Simulation summary

Calculations on AgLaNCl (R3m, no. 160) ((0001)-plane biaxial strain: +3%) with HSE06@PBE yield a theoretical lowest direct bandgap of 3.549 eV.
With DFT-PBEsol, we obtain for TiNbN2 (P4/mmm) (-0.5% uniaxial strain along [001]) a strain averaged over the two transverse directions of 0.072 %.
Calculations on Mg3Cd3S5Se (P3m1, no. 156) with HSE06@PBE yield a theoretical E_gap of 2.53 eV.
Calculations on CsKAgInCl6 (P4/nmm, no. 129) with DFT-PBEsol yield a formation enthalpy of -1.40 eV/atom.
With SevenNet-0+D3(BJ) (machine-learned potential), we obtain for BiIn2SbTe6 (R3m) (+2% biaxial strain in the (001) plane) a strain energy of 3.824 meV per atom and a mean in-plane normal stress in the tension-positive convention of 0.957 GPa.
Calculations on TaNbC (P3m1, no. 156) ((10-10)-plane biaxial strain: +1.5%) with DFT-r2SCAN yield a strain energy of 8.659 meV per atom and a mean in-plane normal stress in the tension-positive convention of 6.654 GPa.
Calculations on ZnAl2SnO6 (P-3m1, no. 164) ((0001)-plane biaxial strain: +2%) with SevenNet-l3i5+D3(BJ) (machine-learned potential) yield a cell volume per atom of 11.2 A^3/atom.
Calculations on DyY (P-6m2, no. 187) with PET-OMat-S (machine-learned potential) yield an elastic modulus C44 of 20.08 GPa, an isotropic Poisson ratio (VRH) of 0.263, a polycrystalline longitudinal sound velocity of 3.117 km/s, an isotropic aggregate V_S of 1.767 km/s and a Debye temperature from elastic constants of 183.5 K.
With DFT-r2SCAN, we obtain for Co2NiCu (Imm2, no. 44) a density of states N(E) averaged over approximately E_F ± 0.2 eV of 0.839 states/eV per atom, a Fermi velocity averaged over the Fermi surface of 3.267 10⁵ m/s, a spin polarization around the Fermi energy of -67.66 % and a largest single-site spin moment (m_max) of 1.894 μB.
Calculations on rock-salt InN (Fm-3m) with DFT-PBEsol yield a density of states N(E) averaged over approximately E_F ± 0.2 eV of 0.024 states/eV per atom and a total energy per atom referenced to the wurtzite (B4) structure of 166.8 meV per atom.
With DFT-r2SCAN, we obtain for BiScO3 (R3m, no. 160) (pressurized to 5 GPa) a cell volume per atom of 14.0 A^3/atom. In the lab, BiScO3 (C2) at ambient pressure shows a volume of 13.73 Å³/atom (diffraction).
Calculations on CrTi3MoN5 (I4mm, no. 107) with DFT-HSE06 (remark: not the ground state) yield a magnetic moment of 0.28 μB/atom.